Simulation summary

Au2AgSn (P-6m2), -2% biaxial strain in the (0001) plane
functional: DFT-LDA
perpendicular strain ε<sub>⊥</sub> along the (0001) normal: 3.029 %

S<sub>2</sub>SeSn<sub>3</sub> (P-3m1)
functional: PET-OMat-S (machine-learned potential)
Voigt–Reuss–Hill shear modulus: 23.89 GPa
Hill-averaged Young's modulus: 62.32 GPa
C<sub>11</sub>: 84.73 GPa
C<sub>12</sub>: 31.56 GPa
C<sub>13</sub>: 44.20 GPa
C<sub>33</sub>: 68.07 GPa

W2RuFe3 (Ama2)
functional: DFT (PBEsol)
distance from tungsten to the furthest atom in its first coordination sphere: 2.925 Å

GeMoPt (I4mm)
functional: MACE-MPA-0 (machine-learned potential)
remark: doubtful: it relaxed to a cell whose proportions differ from the given one's by over 8%
atomic volume: 15 Å3/atom

3C-Ag
functional: WC
bulk modulus K: 131 GPa
experimental value: bulk modulus 103.6 GPa (fcc, 298 K)

Al<sub>2</sub>AsP (R3m), +3% [0001] uniaxial strain
functional: DFT-LDA
hole effective mass (harmonic mean over directions): 0.256 m0
strain energy per atom: 8.390 meV/atom
uniaxial normal stress (compression negative): 4.244 GPa

In<sub>4</sub>O<sub>4</sub>SSe (P-6m2)
functional: DFT-LDA
atomic volume: 15 Å3/atom

GeSiO4 (C2)
functional: DFT (PBE)
enthalpy of formation: -2.2 eV atom⁻¹

CHf<sub>2</sub>N<sub>2</sub>Ti (Imm2), under biaxial strain of +0.75% in the (001) plane
functional: r2SCAN meta-GGA
atomic volume: 11 Å3/atom

P<sub>2</sub>PbSi (R3m), under biaxial strain of -1.6% in the (0001) plane
functional: PBE+D3(BJ)
cell length a: 3.675 Å
crystallographic density D<sub>x</sub>: 4.996 g/cc
nearest-neighbor distance averaged over all atoms: 2.336 Å
shortest P–neighbor distance in the first coordination shell: 2.194 Å
distance from phosphorus to the furthest atom in its first coordination sphere: 2.323 Å
perpendicular strain ε<sub>⊥</sub> along the (0001) normal: 0.211 %

CaI2, sheet
functional: DFT (PBEsol)
in-plane ⟨Y<sub>2D</sub>⟩: 17.36 N/m

CrOPdSe (Cm), +1.12% [010]/[100] shear strain
functional: DFT-LDA
net magnetic moment μ: 0.0 μB/atom

Si3C2Ge (P3m1), at 2 GPa
functional: MS2
remark: doubtful: the average over energy may be far from the value at the Fermi level itself, and can even change the other way
density of states N(E) averaged over approximately E<sub>F</sub> ± 0.4 eV: 0.201 states/eV per atom

AlGa<sub>2</sub>Sb<sub>3</sub> (P3m1)
functional: DFT (PBEsol)
atomic volume: 29 Å3/atom

tetragonal NaNbO<sub>3</sub> (P4/mbm), under biaxial strain of +0.5% in the (100) plane
functional: DFT (PBEsol)
lattice parameter c: 3.973 Å
crystallographic density D<sub>x</sub>: 4.560 g/cc
nearest-neighbor distance averaged over all atoms: 2.086 Å
shortest Nb–neighbor distance in the first coordination shell: 1.977 Å
distance from niobium to the furthest atom in its first coordination sphere: 1.986 Å
perpendicular strain ε<sub>⊥</sub> along the (100) normal: -0.325 %
experimental value: unstrained NaNbO3 (natroniobite): density 4.4 g/cm³ (natural mineral, specific gravity); unstrained NaNbO3 (phase II, tetragonal, P4/mbm): a = 5.564, c = 3.943 Å (873 K)

Ga2PAs (P-4m2), +1% biaxial strain in the (100) plane
functional: GFN1-xTB (tight binding)
atomic volume: 24 Å3/atom

PbSe<sub>2</sub>Zn (P3m1)
functional: optB88-vdW
electron band mass: 0.36 m0

Ga<sub>3</sub>InN<sub>4</sub> (P3m1), +1% (0001) biaxial strain, out-of-plane dimension fixed
functional: GW (G₀W₀@PBE)
theoretical bandgap energy: 1.2 eV
experimental value: In0.25Ga0.75N (alloy, wurtzite, P63mc): band gap 2.71 eV (film, spectroscopic ellipsometry)

GeSi<sub>3</sub> (R3m), under biaxial strain of -3% in the (0001) plane
functional: r2SCAN+rVV10
atomic volume: 20 Å3/atom

Sn3GeO4 (Cm), at 1 GPa
functional: B3LYP
theoretical bandgap energy: 2.6 eV

CaOsS<sub>3</sub> (Pm-3m)
functional: BLYP
atomic volume: 22 Å3/atom

Fe<sub>2</sub>InO<sub>4</sub> (R-3m), under biaxial strain of -1.5% in the (0001) plane
functional: DFT (PBEsol)
atomic volume: 12 Å3/atom

Mo<sub>2</sub>Se<sub>3</sub>Te (P3m1), under biaxial strain of +1.5% in the (0001) plane
functional: PBE+D3(BJ)
frequency of the lowest Γ-point optical mode (negative values denote imaginary frequencies): 29.39 1/cm

GeLi<sub>2</sub>PbS<sub>4</sub> (I-4), -3% (001) biaxial strain, out-of-plane dimension fixed
functional: DFT (PBEsol)
electron band mass: 0.82 m0